Calculated properties

## Sr2BN2F (space group Pnma)
PBEsol ΔSCF, scaled to measurement results
Ce³⁺ 4f→5d_1 excitation energy: 2.96 eV
Eem(Ce³⁺, 5d → 4f): 2.45 eV